Calculated properties

According to PBEsol, GaAlO3 (space group R-3c) has an average volume per atom of 9.2 A^3/atom. At the r2SCAN level, HfTi₂SiO₈ (space group Pm) shows an average volume per atom of 10.3 A^3/atom. According to MACE-MPA-0 (machine-learned potential), Ti₂CSi (space group Pmmn) has an average volume per atom of 13.0 A^3/atom. According to PET-OMAD-S+D3(BJ) (machine-learned potential), elemental selenium (space group P3₁21) has an average volume per atom of 22.4 A^3/atom. When it is measured, the volume is 27.26 Å³/atom (diffraction). At the GFN1-xTB (tight binding) level, AlB₃N₃As (space group P3m1) (at a pressure of 2 GPa) shows an average volume per atom of 10.6 A^3/atom. According to PBE, InAlP2 (space group P-4m2) has an average volume per atom of 23.4 A^3/atom. According to PBE, TaTiRe₂ (space group P2/m) has an average volume per atom of 15.8 A^3/atom. According to PBE+D3(BJ), SnO2 (space group P3221) has an average volume per atom of 15.9 A^3/atom. Measurements on SnO2 (P42/mnm) find a volume of 11.91 Å³/atom (diffraction). According to GFN1-xTB (tight binding), ordered Ge₀.₆₂₅Si₀.₃₇₅ (space group R3m) (+1.5% strain applied along the [0001] axis) has an average volume per atom of 23.6 A^3/atom. At the PBE+D3(BJ) level, Pt₃Se₄Te₂ (space group P3̄m1) (biaxially strained by +1.5% in the (0001) plane) shows an average volume per atom of 21.4 A^3/atom. At the rSCAN level, dhcp aluminium (space group P6₃/mmc) (at a pressure of 6 GPa) shows an average volume per atom of 15.1 A^3/atom. Experiment gives Al (Fm-3m) at ambient pressure a volume of 16.60 Å³/atom (diffraction). At the rigid-ion Morse (force field) level, GeSi3O8 (space group Immm) (at 8 GPa) shows an average volume per atom of 8.4 A^3/atom. At the MACE-MPA-0 (machine-learned potential) level, Li8TiO6 (space group R-3) (at 9 GPa) shows an average volume per atom of 8.0 A^3/atom. According to PET-MAD-S 1.6 (machine-learned potential), IrCoNiSi6 (space group I4mm) has an average volume per atom of 13.6 A^3/atom. At the PBE level, ordered Hg₀.₅Zn₀.₅Se (space group P3m1) (at a pressure of 1 GPa) shows an average volume per atom of 26.5 A^3/atom. According to PBEsol+D3(BJ), TlSbO₂ (space group P4mm) (biaxially strained by -1.5% in the (001) plane) has an average volume per atom of 16.9 A^3/atom.